According to r²SCAN, MoNi₃ in Pm3̄n has an energy of formation of 0.00 eV per atom.

According to r²SCAN, AsB₃InP₃ in P3m1 has an energy of formation of -0.07 eV per atom.

According to MACE-MPA-0 (machine-learned potential), AuCuSn in I4/mmm has an energy of formation of -0.09 eV per atom.

According to SCAN+rVV10, S₂SeSn₄Te in Pm has an energy of formation of -0.39 eV per atom.

According to HSE06, Ag₄Br₅Fr in Immm has an energy of formation of -0.72 eV per atom.

At the SCAN level, AgAl₆CuTi₄ in C2/m (remark: doubtful: it includes the strain energy of another functional's geometry) shows an energy of formation of -0.41 eV per atom.

At the r²SCAN+D3(BJ) level, Cl₆Na₂Zr in R3̄ shows an energy of formation of -2.18 eV per atom. In experiments on Cl6Na2Zr (P-3m1), the formation enthalpy is -1835 kJ/mol (298 K).

According to TM, Al₃Rh in Pm3̄n has an energy of formation of -0.57 eV per atom.

At the PBEsol level, PdSb₃Ti₂ in P4̄m2 shows an energy of formation of -0.46 eV per atom.

According to LDA, Y6ZnHg3In2 in I4mm (remark: doubtful: it includes the strain energy of another functional's geometry) has an energy of formation of -0.58 eV per atom.

At the r²SCAN level, MgLa2O4 in Cmce shows an energy of formation of -3.45 eV per atom.

According to r²SCAN+rVV10, NbNi3 in Pm-3n has an energy of formation of -0.20 eV per atom. As measured, NbNi3 (Pmmn) has a formation enthalpy of -130 kJ/mol (give or take 0.049, by calorimetry).

At the vdW-DF3-opt1 level, Hf2NbCN2 in I4mm shows an energy of formation of -1.51 eV per atom.

At the SevenNet-l3i5 (machine-learned potential) level, BrINa₄O in I4mm shows an energy of formation of -1.41 eV per atom.

At the SevenNet-0 (machine-learned potential) level, GeS₂ in P4₁2₁2 shows an energy of formation of -0.28 eV per atom. Measurements on GeS2 (phase not stated) find a formation enthalpy of -125.4 kJ/mol (298 K).

According to LDA, CuNiP₂ in P3̄m1 (remark: doubtful: it includes the strain energy of another functional's geometry) has an energy of formation of -0.26 eV per atom.

According to HSE06, Au₂PtZn₄ in R3̄m (remark: doubtful: it includes the strain energy of another functional's geometry) has an energy of formation of -0.36 eV per atom.

At the LDA level, La2O2Te in P-3m1 (remark: doubtful: it includes the strain energy of another functional's geometry) shows an energy of formation of -3.12 eV per atom.

According to r²SCAN, BGaIn₂P₃Sb in Pmm2 has an energy of formation of -0.15 eV per atom.

At the SevenNet-0 (machine-learned potential) level, SeTi₃ in Cmcm (remark: doubtful: it relaxed to a cell whose proportions differ from the given one's by over 8%) shows an energy of formation of -0.69 eV per atom.

At the SevenNet-0 (machine-learned potential) level, HgTe₅Zn₄ in I4̄m2 shows an energy of formation of -0.43 eV per atom.

According to r²SCAN, BiLiOSr₂ in P4/mmm has an energy of formation of -1.75 eV per atom.

According to vdW-DF-cx, NiTa₂V₃ in R3̄m has an energy of formation of -0.15 eV per atom.

According to LAK, Hg₄Po₂SSe in I4̄ has an energy of formation of 0.00 eV per atom.